Formula, Space group, Functional, Remark, Formation enthalpy [eV per atom], observed
GaAgMgSe₃, "Cm, No. 8", PBEsol, -, -0.65, -
TaKO₃, "R-3, No. 148", r2SCAN+rVV10, -, -2.91, "TaKO3 (perovskite, Pm-3m): formation enthalpy -1408 kJ/mol (powder, calorimetry)"
Ba2MgGa2As4, C2/m, SevenNet-0 (machine-learned potential), -, -0.78, -
MgCuSiO4, Imma, PBEsol, -, -2.10, -
ReLi₂I₆, "P-31m, No. 162", r2SCAN, not the ground state; doubtful: it includes the strain energy of another functional's geometry, -0.81, -
SnGe4S2Te3, R3m, SOGGA, doubtful: it includes the strain energy of another functional's geometry, -0.15, -
Ni₂Sc₃Mg, "P4/mmm, No. 123", PBEsol, -, -0.35, -
GaZr₄Si, "I422, No. 97", PBEsol, -, -0.68, -
Mg2Zn3Ga4, Fmmm, BEEF-vdW, doubtful: it includes the strain energy of another functional's geometry, -0.02, -
V2ZrCrN4, Pmmm, PET-OMat-S (machine-learned potential), -, -1.01, -
Au5Sn, C2/m, WC, -, -0.05, "Au5Sn (ζ′, hcp, R32): formation enthalpy -34.8 kJ/mol"
SnCu₂Te₃, "Imm2, No. 44", LDA, doubtful: it includes the strain energy of another functional's geometry, -0.07, "SnCu2Te3 (phase not stated): formation enthalpy -118.7 kJ/mol, or -0.205 eV/atom (298 K, EMF)"
Ni₂ZrTe₃, "P2₁/m, No. 11", SevenNet-l3i5 (machine-learned potential), doubtful: it includes the strain energy of another functional's geometry, -0.56, -
PbHgSr, "P6₃mc, No. 186", r2SCAN, -, -0.60, -
SnHgCu₂Te₄, "I-42m, No. 121", r2SCAN, -, -0.19, -
AlGa₅Mn₆, "Cmmm, No. 65", PBEsol, -, -0.16, -
Zn₅Ni₄Ir, "P4/mmm, No. 123", LDA, doubtful: it includes the strain energy of another functional's geometry, -0.26, -
Ga₂InTe₃, "C2/m, No. 12", PET-OMAD-S+D3(BJ) (machine-learned potential), -, -0.24, -
Ti₅SbP₂, "I4/mcm, No. 140", WC, doubtful: it includes the strain energy of another functional's geometry, -1.06, -
Sc5InGaN7, R3m, mBEEF, doubtful: it includes the strain energy of another functional's geometry, -1.46, -
Al₃GaN₃As, "P3m1, No. 156", HSE06, doubtful: it includes the strain energy of another functional's geometry, -0.72, -
BiBa₄Li₄Sb₃, "I4mm, No. 107", PBEsol, -, -0.95, -
AlCuTeS, "P-4, No. 81", r2SCAN, -, -0.65, -
Ba₂SiO₂S₂, "P2₁/m, No. 11", MS-PBEl, doubtful: it includes the strain energy of another functional's geometry, -2.35, -